[r2SCAN] CaHg2 in P6/mmm: ωp (E ∥ a) = 4.8 eV, ωp (E ∥ c) = 6.0 eV
[r2SCAN] tetragonal ZrSiSe in #129: Drude plasma energy = 2.0 eV, rms Fermi velocity √⟨v_F²⟩ = 0.64 ×10⁶ m/s, N(EF) for both spins = 0.07 per eV per atom, λ = 0.08, transport electron-phonon coupling constant = 0.08, phonon energy at which the cumulative transport electron-phonon coupling reaches half its total = 27 meV
[r2SCAN] orthorhombic Pd₃Si in #62: ωp (E ∥ a) = 2.5 eV, plasma energy ħω_p in the b direction = 3.1 eV, ωp (E ∥ c) = 2.6 eV
[PBEsol with spin–orbit coupling] ZrW2 in Fd-3m: Drude plasma energy = 4.6 eV, rms Fermi velocity √⟨v_F²⟩ = 0.56 ×10⁶ m/s, ω_log = 18 meV, Allen–Dynes root-mean-square phonon frequency ω2 = 19 meV, product λ⟨ω²⟩ of electron-phonon coupling strength and mean-square phonon energy = 80 meV², median phonon energy weighted by α²F(ω)/ω = 18 meV
[PBEsol with spin–orbit coupling] Ta2AlC MAX phase in P63/mmc: Drude plasma energy = 4.8 eV, rms Fermi velocity √⟨v_F²⟩ = 0.57 ×10⁶ m/s, ω_log = 22 meV, Allen–Dynes root-mean-square phonon frequency ω2 = 37 meV, product λ⟨ω²⟩ of electron-phonon coupling strength and mean-square phonon energy = 460 meV², median phonon energy weighted by α²F(ω)/ω = 18 meV
[r2SCAN] tetragonal SrGa₄ in #139: Drude plasma energy = 4.8 eV, rms Fermi velocity √⟨v_F²⟩ = 1.03 ×10⁶ m/s, ω_log = 11 meV, Allen–Dynes root-mean-square phonon frequency ω2 = 15 meV, product λ⟨ω²⟩ of electron-phonon coupling strength and mean-square phonon energy = 75 meV², median phonon energy weighted by α²F(ω)/ω = 12 meV
[r2SCAN] hexagonal CaZn₅ in #191: ωp (E ∥ a) = 6.0 eV, ωp (E ∥ c) = 6.9 eV
[PBEsol] tetragonal MnSn₂ in #140: Drude plasma frequency for carriers of each spin separately = 2.0 eV, density of states at the Fermi level per spin = 0.28 per eV per atom, spin-resolved e–ph coupling parameter, either spin = 0.39, transport EPC parameter in each spin channel = 0.39
[PBEsol with spin–orbit coupling] tetragonal Mg₂Pt in #140: ωp (E ∥ a) = 4.9 eV, ωp (E ∥ c) = 3.9 eV
[r2SCAN] tetragonal BaPtSn₃ in #107: ωp (E ∥ a) = 4.5 eV, ωp (E ∥ c) = 3.7 eV
[r2SCAN] L10 AgAu in #123: ωp (E ∥ a) = 8.9 eV, ωp (E ∥ c) = 8.4 eV [measured: Au0.5Ag0.5 (alloy, Fm-3m): plasma energy = 9.02 eV (film, Drude term of a Drude plus two-critical-point model)]
[r2SCAN] SrLaAgSi3 in Fmmm: Drude plasma energy = 2.9 eV, rms Fermi velocity √⟨v_F²⟩ = 0.39 ×10⁶ m/s, N(EF) for both spins = 0.48 per eV per atom, λ = 0.57, transport electron-phonon coupling constant = 0.57, phonon energy at which the cumulative transport electron-phonon coupling reaches half its total = 14 meV